MgSnCSe (Aem2) by GGA-PBEsol -> volume 21 Å³ per atom
RuCrAs2 (Pmc2_1), at the lattice parameters of RuCrP2 by vdW-DF-C09 -> density of states within about 0.2 eV of the Fermi level 0.838 states/eV per atom
Nb2VN3 (Cm), under uniaxial strain of -1.2% in the [100] direction by optB86b-vdW -> density of states within about 0.4 eV of the Fermi level 0.302 states/eV per atom
InBiSe2 (Cm) by GGA-PBEsol -> energy relative to the R3m order with 40% unlike pairs -23.18 meV/atom
TiCr2 (Fd-3m), under uniaxial strain of -2.4% in the [111] direction by PET-OMAD-S (machine-learned potential) -> energy relative to the unstrained cell 3.771 meV/atom, uniaxial stress, positive in tension -3.892 GPa
Au4Ga3Sb3 (P3m1) by GGA-PBEsol (remark: without LO-TO splitting) -> highest zone-center phonon frequency 167 cm⁻¹
PdAuCu3In (P3m1) by r²SCAN -> calculated band gap 0.0 eV
BeAl2SiN4 (I-42m) by GGA-PBEsol -> bulk modulus 211 GPa
YScO3 (Pnma), under uniaxial strain of -1% in the [001] direction by GW (G0W0 from r2SCAN) -> onset of strong absorption (10 per μm) 7.213 eV, reflectance at 589 nm 10.60 %, refractive index at 589 nm 1.966, extinction coefficient at 589 nm 0.000, refractive index at 193 nm 2.391, extinction coefficient at 193 nm 0.000
NbTi2Si2C5 (P3m1) by HSE -> calculated band gap 0.0 eV
Fe6GaGe (P4/mmm) by r²SCAN -> lattice constant a 3.653 Å, lattice constant c 7.283 Å, density 8.157 g/cm³, mean distance to the nearest neighbour 2.579 Å
NbB4 (Immm) by HISS -> bulk modulus 268 GPa
CI3F (Pnma), pressurized to 1.5 GPa by DFT-LDA (remark: doubtful) -> hole mass (harmonic mean over directions) 1.070 m_e
RuCuCo2Al4 (I4/mmm) by HSE -> elastic constant C33 278.5 GPa, elastic constant C44 134.6 GPa, Poisson's ratio (Hill average) 0.234, longitudinal speed of sound in a polycrystal 7.209 km/s, transverse speed of sound in a polycrystal 4.245 km/s, elastic Debye temperature 609.9 K
C32H30O8S2 (P-1), pressurized to 1.5 GPa by PET-OMAD-S+D3(BJ) (machine-learned potential) -> volume 8 Å³ per atom [experimental value: C32H30O8S2 (P-1) at ambient pressure: volume 9.78 Å³/atom (100 K, diffraction)]
V3Si5Ge (C2) by GGA-PBEsol (remark: without LO-TO splitting) -> highest zone-center phonon frequency 425 cm⁻¹